DFT results

DFT-r2SCAN gives Ag2CdIn2S5 (space group P21) an electronic permittivity by r2SCAN of 6.28.

DD-r²SCANH with spin-orbit coupling gives sulvanite-type Cu3TaSe4 (space group P-43m) a calculated band gap of 2.7 eV. Experimentally, Cu3TaSe4 (P-43m) has a band gap of 2.35 eV.

r²SCAN+U predicts that ZnCrO4 (space group I-4) has a density of 2.66 g/cm³ and an energy above competing phases of 62 meV/atom.

r²SCAN+rVV10 predicts that UMoO6 (uranyl molybdate) (space group No. 2) has a calculated least direct gap of 1.59 eV.